When C2H5F6N2Bi in No. 14 (constrained to the C2H5F6N2Sb lattice) is calculated with rVV10, the calculated band gap is 2.43 eV.
We ran r2SCAN-L on Hf4ZrRh in P4/mmm and found that its electronic density of states near the Fermi level (within about 0.2 eV) is 1.007 states/eV per atom.
We ran PET-MAD-S 1.6 (machine-learned potential) on HfZr2Ag in No. 123 and found that its arithmetic mean of the Voigt and Reuss shear moduli is 34.57 GPa, its Hill-averaged Young's modulus is 91.79 GPa, its elastic stiffness constant C11 is 124.4 GPa, its elastic stiffness constant C12 is 60.44 GPa, its elastic stiffness constant C13 is 77.43 GPa and its elastic stiffness constant C33 is 119.4 GPa.
When MgAg2TeSe4 in Imma (Imma order with 46% unlike pairs) is calculated with HSE06 (remark: doubtful: it includes the strain energy of another functional's geometry), the enthalpy of formation is -0.36 eV per atom.
We ran LDA (VWN) on PbCd4S5 in I4/mmm and found that its electronic density of states near the Fermi level (within about 0.2 eV) is 0.089 states/eV per atom.
We ran MACE-MPA-0 (machine-learned potential) on Fe3CoPt4 in No. 12 and found that its softest optical mode frequency at q = 0 (negative if unstable) is 77.60 cm⁻¹.
When AgGaS2 in R-3m is calculated with r2SCAN+rVV10, the hole effective mass (harmonic mean over directions) is 0.566 mₑ.
We ran LDA on RuIr2Ge in Fm-3m and found that its cell volume per atom is 14.1 Å³ per atom.
When LiAg3C4N4S4 in No. 1 is calculated with PET-OMAD-S (machine-learned potential), the softest optical mode frequency at q = 0 (negative if unstable) is 28.58 cm⁻¹.
We ran PBEsol on CuGe2As3 in No. 9 (P = 2 GPa) and found that its cell volume per atom is 21.4 Å³ per atom.
We ran PET-OMat-S (machine-learned potential) on CaNi2Pd2Al6 in Amm2 and found that its compression modulus is 108 GPa.
When Ti2SiGeO8 in No. 51 is calculated with N12, the hole effective mass (harmonic mean over directions) is 1.922 mₑ.
When L12 YAl3 is calculated with PET-OMAD-S (machine-learned potential), the cell volume per atom is 18.9 Å³ per atom.
We ran MS0 on NpCl3 in No. 176 (+1% uniaxial deformation along [0001]) and found that its cell volume per atom is 25.1 Å³ per atom. Measurements on unstrained NpCl3 (P63/m) find a volume of 25.36 Å³/atom (diffraction).
We ran PET-OMat-S (machine-learned potential) on Sc4AgHg2In in No. 166 and found that its softest optical mode frequency at q = 0 (negative if unstable) is 52.17 cm⁻¹.
We ran MS1 on MnRhAgSn in F-43m and found that its enthalpy of formation is -0.23 eV per atom.
When Ta2Co2AlAs in No. 122 is calculated with PBEsol, the hole effective mass (harmonic mean over directions) is 0.458 mₑ.
We ran SevenNet-l3i5 (machine-learned potential) on WRu4NiAl2 in R-3m and found that its elastic stiffness constant C44 is 52.35 GPa, its Poisson's ratio (Voigt–Reuss–Hill average) is 0.371, its longitudinal sound speed in the polycrystalline material is 5.455 km/s, its vt (polycrystal) is 2.467 km/s and its elastic-constant Debye temperature TD is 346.1 K.
When In2Te3 in No. 44 is calculated with HSE03, the calculated band gap is 0.75 eV. As measured, In2Te3 (α, F-43m) has a band gap of 1.2 eV (0 K).
When Fe3Co3Pd2 in No. 69 is calculated with SevenNet-l3i5 (machine-learned potential) (remark: without LO-TO splitting), the ω_max(Γ) is 273 cm⁻¹.
When Cs2PdHg2Cl8 in No. 12 is calculated with r2SCAN+rVV10 (remark: doubtful), the CBM effective mass is 2.08 mₑ.
When Ba2ZrPbO6 in C2/m is calculated with r2SCAN, the enthalpy of formation is -2.81 eV per atom.
When CO2 in No. 60 (P = 0.5 GPa) is calculated with vdW-DF2, the CBM effective mass is 0.72 mₑ.
When Cr2ZrTi2CP4 in No. 44 is calculated with r2SCAN, the enthalpy of formation is -0.70 eV per atom.
We ran r2SCAN on BaSrGa2 in No. 11 and found that its cell volume per atom is 37.0 Å³ per atom.
We ran LDA on Cs3RbOI2 in No. 71 (biaxial ε∥ = +2%, (001) plane) and found that its calculated band gap is 0.82 eV.
When InPb2 in No. 139 is calculated with HSE06, the enthalpy of formation is 0.00 eV per atom.
When Co2Ir3Al4 in Pmmm is calculated with PET-OMat-S (machine-learned potential), the softest optical mode frequency at q = 0 (negative if unstable) is -51.81 cm⁻¹.
When ZrNi2Ge in No. 194 is calculated with vdW-DF-cx, the electronic density of states near the Fermi level (within about 0.2 eV) is 0.723 states/eV per atom.
When GeMnSe4 in No. 12 is calculated with r2SCAN+rVV10, the compression modulus is 36 GPa.
We ran r2SCAN on In4AsP3S8Se8 in No. 5 and found that its CBM effective mass is 1.21 mₑ.
We ran r2SCAN+rVV10 on Au12In3Sn in No. 123 and found that its enthalpy of formation is -0.09 eV per atom.